Calculated properties

1. MnSiSb2 (P3m1): DFT (PBEsol) lattice constant a 4.027 Å, lattice constant c 7.533 Å, density 5.125 g/cm³, mean distance to the nearest neighbour 2.593 Å, shortest distance between two atoms 2.587 Å
2. Ga3Al2P5 (Cm): HSE06@PBE theoretical band gap 2.24 eV
3. wurtzite BeSe, (11-20) surface plane, 7.3 Å film: rSCAN ionization potential 6.55 eV
4. WTi3O8 (Cmmm): DFT-LDA (remark: doubtful) density of states within about 0.4 eV of the Fermi level 0.487 states/eV per atom
5. TaW (Cmmm), iron atom occupying a tungsten lattice site (Fe_W), 25% Fe: DFT (PBEsol) density of states within about 0.4 eV of the Fermi level 0.695 states/eV per atom, spin polarisation near the Fermi level 14.90 %, net spin moment of the cell 0.672 μB, largest spin moment on one atom 1.060 μB
6. MnS (Fm-3m), chromium atom occupying a manganese lattice site (Cr_Mn), 1 in 16: DFT (PBEsol) (remark: not the ground state) lattice constant a 4.955 Å, mean distance from the doped site to its 6 nearest neighbours 2.430 Å, change in volume per atom 0.351 %
7. Ru4Pb4O13 (I-4m2), neutral lead vacancy (V_Pb), 42-atom cell, from the pure elements: SevenNet-l3i5 (machine-learned potential) defect formation energy 2.11 eV
8. Bi2SbTe3 (P3m1), neutral antimony-on-bismuth antisite (Sb_Bi) (site 4 of 4), 36-atom cell: HSE06@PBE theoretical gap between filled and empty levels 0.109 eV
9. CuS2 (Pa-3), (001) surface, 11.4 Å film: r2SCAN meta-GGA mean distance to the nearest neighbour 2.149 Å, distance between the film's outermost nuclei 9.888 Å, shortest distance between two atoms 2.016 Å
10. GeSn3O8 (P2/m), neutral Sn vacancy (site 1 of 2), 48-atom cell: r2SCAN meta-GGA net spin moment of the cell 4 μB, largest spin moment on one atom 0.726 μB
11. ZrO2 (P-3m1), N substituting for O, 16.7% N: MS2 net spin moment of the cell 1 μB, largest spin moment on one atom 0.534 μB
12. B20 NiSi (P213): DFT (PBE) (remark: doubtful: it includes the strain energy of another functional's geometry) energy of formation -0.40 eV per atom [expt.: NiSi (Pnma): formation enthalpy -20.5 kcal/mol (298 K)]
13. WRuO4 (P-42_1m): PET-OMat-S (machine-learned potential) bulk modulus 234 GPa
14. Ga2Te3 (Cc): DFT (PBE) density 5.223 g/cm³, mean distance to the nearest neighbour 2.632 Å, lattice constant a 12.90 Å, lattice constant b 7.394 Å, lattice constant c 8.082 Å, β of the conventional cell 120.5 ° [expt.: Ga2Te3 (zinc blende, F-43m): density 5.57 g/cm³]
15. WSiGe (Cmmm), (010) surface, 15.9 Å film: DFT (PBE) density of states within about 0.2 eV of the Fermi level 0.358 states/eV per atom
16. Mg2ZnAl2Si3N8 (Pm): DFT (PBEsol) mean electron mass 0.37 electron masses
17. Na2AgCuI4 (P-42m): PET-MAD-S 1.6 (machine-learned potential) shear modulus (Hill average) 2.40 GPa, Young's modulus (Hill average) 6.94 GPa, highest zone-centre vibration of the computed cell 174.8 cm⁻¹
18. rock-salt ZrN (Fm-3m), neutral nitrogen vacancy (V_N), 54-atom cell: DFT (PBEsol) density of states within about 0.4 eV of the Fermi level 0.340 states/eV per atom
19. Mg3ZnCd2Te6 (Cm), (010) surface plane, 20.4 Å film: HSE06@PBE theoretical band gap 2.35 eV
20. Hf3ZrNbC3N2 (Imm2): PET-MAD-S 1.6 (machine-learned potential) transverse speed of sound in a polycrystal 3.853 km/s, elastic Debye temperature 553.3 K
21. Cd3ZnHgSeTe4 (C222): r2SCAN meta-GGA density 6.082 g/cm³, mean distance to the nearest neighbour 2.703 Å, lattice constant a 6.399 Å, lattice constant b 31.81 Å, lattice constant c 6.399 Å, mean distance from Hg to its 4 nearest neighbours 2.839 Å
22. ordered Mg0.5Cd0.5Ag (Fm-3m), neutral cadmium-on-silver antisite (Cd_Ag), 32-atom cell, from the pure elements: PET-OMAD-S (machine-learned potential) defect formation energy 0.18 eV
23. ScGa2AlO6 (R3): MACE-MPA-0 (machine-learned potential) elastic constant C44 78.51 GPa, highest zone-centre vibration of the computed cell 663.7 cm⁻¹, energy of mixing from Ga3AlO6 and Sc3AlO6 in the R3 structure 13.94 meV/atom, Poisson's ratio (Hill average) 0.300, longitudinal speed of sound in a polycrystal 7.748 km/s, transverse speed of sound in a polycrystal 4.140 km/s
24. LiGaGe-type LiZnSb: DFT (PBEsol) lattice constant a 4.398 Å, lattice constant c 7.099 Å [expt.: a = 4.42 Å]